First-principles data

At the r2SCAN level, Mo2Rh3Ni (space group P-6m2) (remark: doubtful; without LO-TO splitting) shows a highest zone-center phonon of 258 cm-1. According to PBEsol, IrPt (space group P4/nmm) (remark: without LO-TO splitting) has a highest zone-center phonon of 210 cm-1. According to HSEsol, HfNi2Si2 (space group I4/mmm) (at 15 GPa) (remark: without LO-TO splitting) has a highest zone-center phonon of 577 cm-1. According to r2SCAN, Hf3Sc2Zn (space group P4/mmm) (remark: without LO-TO splitting) has a highest zone-center phonon of 186 cm-1. At the LDA level, Sc2HfN2 (space group R-3m) (remark: without LO-TO splitting) shows a highest zone-center phonon of 547 cm-1. At the PBEsol level, Mg2Rh (space group I4/mcm) (remark: without LO-TO splitting) shows a highest zone-center phonon of 327 cm-1. At the HSE06 level, Ti2InC (space group P63/mmc) (-0.75% uniaxial strain along [0001]) (remark: without LO-TO splitting) shows a highest zone-center phonon of 652 cm-1. According to PBEsol, BaAu2P2 (space group I4/mmm) (remark: without LO-TO splitting) has a highest zone-center phonon of 339 cm-1. According to PBEsol, CaAl2B2O7 (space group R32) (at 2 GPa) (remark: without LO-TO splitting) has a highest zone-center phonon of 1287 cm-1. According to PBEsol0, Ca4BiTe2Br (space group I4/mmm) (at 1 GPa) (remark: without LO-TO splitting) has a highest zone-center phonon of 195 cm-1. At the PBEsol level, MgHgZnCdTe4 (space group Cm) (-3% biaxial strain in the (010) plane, other dimensions held) (remark: without LO-TO splitting) shows a highest zone-center phonon of 277 cm-1. At the PBEsol level, BaCd2S3 (space group Immm) (remark: without LO-TO splitting) shows a highest zone-center phonon of 262 cm-1. According to HSE06, InSnSb (space group F-43m) (on the lattice of AgSnSb) (remark: without LO-TO splitting) has a highest zone-center phonon of 143 cm-1. According to PET-MAD-S 1.6 (machine-learned potential), BaAuSn (space group P63/mmc) (+1.5% biaxial strain in the (11-20) plane) (remark: without LO-TO splitting) has a highest zone-center phonon of 140 cm-1. At the MACE-MPA-0 (machine-learned potential) level, RhSn2 (space group I4/mcm) (+3% biaxial strain in the (110) plane) (remark: without LO-TO splitting) shows a highest zone-center phonon of 143 cm-1. At the CHGNet 0.3.0 (machine-learned potential) level, A15 V3Sn (+1% biaxial strain in the (001) plane) (remark: without LO-TO splitting) shows a highest zone-center phonon of 220 cm-1. At the r2SCAN level, α-CuGaO2 (remark: without LO-TO splitting) shows a highest zone-center phonon of 726 cm-1. As measured, it has a highest zone-centre phonon of 729 cm⁻¹ (rhombohedral delafossite, Raman spectroscopy). At the PBEsol level, In3NbS4 (space group I-43m) (remark: without LO-TO splitting) shows a highest zone-center phonon of 424 cm-1. According to HSEsol, CrB-type TaB (+1.6% biaxial strain in the (001) plane) (remark: without LO-TO splitting) has a highest zone-center phonon of 649 cm-1. According to HSE06, CaLa2InN (space group P4/mmm) (remark: without LO-TO splitting) has a highest zone-center phonon of 298 cm-1. At the vdW-DF2 level, hexagonal close-packed Al (+1.6% uniaxial strain along [0001], other dimensions held) (remark: without LO-TO splitting) shows a highest zone-center phonon of 246 cm-1. According to r2SCAN, ZnIn2SiN4 (space group I-42m) (on the lattice of ZnIn2GeN4) (remark: without LO-TO splitting) has a highest zone-center phonon of 739 cm-1. At the LDA level, Ca8SnGeP2 (space group I4/mmm) (at 2 GPa) (remark: without LO-TO splitting) shows a highest zone-center phonon of 244 cm-1. At the r2SCAN+D3(BJ) level, AgGaP2Se5S (space group P1) (remark: without LO-TO splitting) shows a highest zone-center phonon of 531 cm-1. At the MACE-MPA-0 (machine-learned potential) level, PbHg4Se2Te3 (space group R3m) (remark: without LO-TO splitting) shows a highest zone-center phonon of 143 cm-1. According to PET-OMAD-S (machine-learned potential), Cu6Ga2N (space group Fm-3m) (remark: without LO-TO splitting) has a highest zone-center phonon of 484 cm-1. According to HSE06, Cd2Ge2AsP3 (space group C2) (+1% uniaxial strain along [100]) (remark: without LO-TO splitting) has a highest zone-center phonon of 381 cm-1. At the r2SCAN level, BaRhCoP2 (space group I-4m2) (remark: without LO-TO splitting) shows a highest zone-center phonon of 379 cm-1. At the r2SCAN level, K2Cd2OSe2 (space group C2/m) (+3% biaxial strain in the (010) plane, other dimensions held) (remark: without LO-TO splitting) shows a highest zone-center phonon of 544 cm-1. At the r2SCAN level, CaVNiAs2 (space group I-4m2) (remark: without LO-TO splitting) shows a highest zone-center phonon of 324 cm-1. According to PET-OMat-S (machine-learned potential), HfRh6Ga (space group P4/mmm) (remark: without LO-TO splitting) has a highest zone-center phonon of 210 cm-1. According to PET-OMat-S (machine-learned potential), MoPt2 (space group Immm) (remark: without LO-TO splitting) has a highest zone-center phonon of 177 cm-1.